Within optB88-vdW, Rh3Pb2S2 (R-3m) (+0.8% biaxial strain in the (0001) plane) is found to have an atomic volume of 20 Å³/atom. Within MACE-MPA-0 (machine-learned potential), FeZn2 (Pnma) is found to have an enthalpy of formation of 0.0 eV per atom. Within SevenNet-l3i5+D3(BJ) (machine-learned potential), C12H24N2S2 (#2) is found to have an atomic volume of 9 Å³/atom. Within DFT-PBEsol, YAl3N4 (#160) is found to have a calculated band gap of 2.5 eV. zircon-type ScVO4 ((110)-plane biaxial strain: +3%) was studied in MACE-MPA-0 (machine-learned potential), where its atomic volume equals 13 Å³/atom. Experimentally, unstrained ScVO4 (I41/amd) has a volume of 11.79 Å³/atom (296 K, diffraction). Within SCAN, CaCdMo2O8 (#82) (at the lattice parameters of SrCaMo2O8) is found to have an electron effective mass m* of 1.09 m_0. Within hybrid DFT (HSE06), PtMo2Se2Te4 (#187) ((0001)-plane biaxial strain: -1%) is found to have a DOS within ~0.2 eV of EF of 0.253 states/eV per atom. Within DFT (LDA), FePd3B4 (#25) (spiral magnetic structure, 120° turn angle) is found to have a max. atomic spin moment ms of 1.006 μ_B. ZrSn2S4Se2 (#8) (+0.8% [010] uniaxial strain) was studied in rev-vdW-DF2, where its calculated lowest direct bandgap equals 0.587 eV. Within mBEEF, Ag3TeSe4 (Imma) (remark: doubtful: it includes the strain energy of another functional's geometry) is found to have an energy per atom referenced to the C2/m-ordered phase with 42% unlike pairs of -8.809 meV atom⁻¹. Within DFT-PBEsol, Ni2Mo (#194) is found to have an atomic volume of 12 Å³/atom. AgAlSiSe4 (I-4) was studied in hybrid DFT (HSE06), where its atomic volume equals 25 Å³/atom. Within DFT-PBEsol, NiAu3In (#107) ((100)-plane biaxial strain: +2%) is found to have an atomic volume of 17 Å³/atom. Ni2Pd2Au3In2 (#1) (P1-ordered) was studied in DFT (r2SCAN), where its DOS within ~0.4 eV of EF equals 0.490 states/eV per atom and its configurational energy (Cm ordering taken as zero) equals -11.39 meV atom⁻¹. Within HLE17, In2GaSe2S (P3m1) (at 0.5 GPa) is found to have an orientationally averaged effective hole mass (harmonic average) of 0.411 m_0. BaYZn2Ga2 (#164) was studied in MS1 (remark: doubtful: it includes the strain energy of another functional's geometry), where its enthalpy of formation equals -0.5 eV per atom. CsKLaBiSe4 (#10) was studied in hybrid DFT (HSE06), where its atomic volume equals 34 Å³/atom. Nb5Se4 (I4/m) was studied in GFN1-xTB (tight binding), where its DOS within ~0.2 eV of EF equals 1.257 states/eV per atom. Within DFT-PBEsol, Zr5Ru4In (#123) (+2.4% [100] uniaxial strain, lateral dimensions fixed) (remark: doubtful) is found to have a DOS within ~0.2 eV of EF of 0.377 states/eV per atom. MgSc2GeO6 (#146) was studied in DSH, where its calculated band gap equals 7.4 eV. P8SeS5 (C2/m) was studied in r²SCAN+D3(BJ), where its calculated band gap equals 0.0 eV. Within DFT-PBEsol, MnAg3 (#221) (remark: not the ground state) is found to have an atomic volume of 16 Å³/atom. Within DFT-PBEsol, BaLuTe2Br (#123) (remark: without LO-TO splitting) is found to have a highest-frequency Γ mode without LO–TO splitting of 224 cm^-1. Within DFT (r2SCAN), YWN3 (#161) is found to have a stiffness matrix element C11 of 388.4 GPa, a stiffness matrix element C12 of 183.3 GPa, a stiffness matrix element C13 of 102.3 GPa, a stiffness matrix element C33 of 210.8 GPa and a stiffness matrix element C44 of 25.74 GPa.